Calculated properties

Al7 Ir5 Y6 (space group P6₃/mcm, hexagonal) / r2SCAN / cell volume per atom: 18.4 A^3/atom
Ir1 Pt1 Rh14 (space group Amm2, orthorhombic) / r2SCAN / cell volume per atom: 13.9 A^3/atom
H4 S3 Sr1 (space group Pmc2₁, orthorhombic) / r2SCAN+rVV10 / cell volume per atom: 16.9 A^3/atom
AgZnNiF6 (space group C2/c) / r2SCAN+U / cell volume per atom: 12.6 A^3/atom
Ba1 In2 Pd3 (space group P6/mmm, hexagonal) / r2SCAN / cell volume per atom: 22.0 A^3/atom
In2 O3 (space group R3m, rhombohedral) / r2SCAN / cell volume per atom: 13.4 A^3/atom [measured: In2 O3 (R-3c): volume 12.61 Å³/atom (diffraction)]
C₈H₂₄Cu₅N₃₄ (space group P-1, triclinic) / r2SCAN+rVV10 / cell volume per atom: 10.0 A^3/atom
Ca2Zn7 (space group R-3m) / r2SCAN / cell volume per atom: 17.9 A^3/atom
Cu2AuZn (space group Pmm2) / r2SCAN / cell volume per atom: 13.6 A^3/atom
FrIrF6 (space group C2/m) / r2SCAN / cell volume per atom: 19.5 A^3/atom
Ni2 O10 Se1 Te3 (space group Pnma, orthorhombic) / r2SCAN+U / cell volume per atom: 14.1 A^3/atom
In14 Ru5 Y16 (space group P2/m, monoclinic) / r2SCAN / cell volume per atom: 24.7 A^3/atom
Ce1 K2 O12 W3 (space group R-3m, rhombohedral) / r2SCAN / cell volume per atom: 16.5 A^3/atom
C₁₀H₉ClN₂O₆ (space group P-1, triclinic) / r2SCAN+rVV10 / cell volume per atom: 10.3 A^3/atom
Pd1 Sc1 Zn1 Zr1 (space group P4mm, tetragonal) / r2SCAN / cell volume per atom: 18.3 A^3/atom
Al5 Ca1 Pt2 (space group Immm, orthorhombic) / r2SCAN / cell volume per atom: 18.2 A^3/atom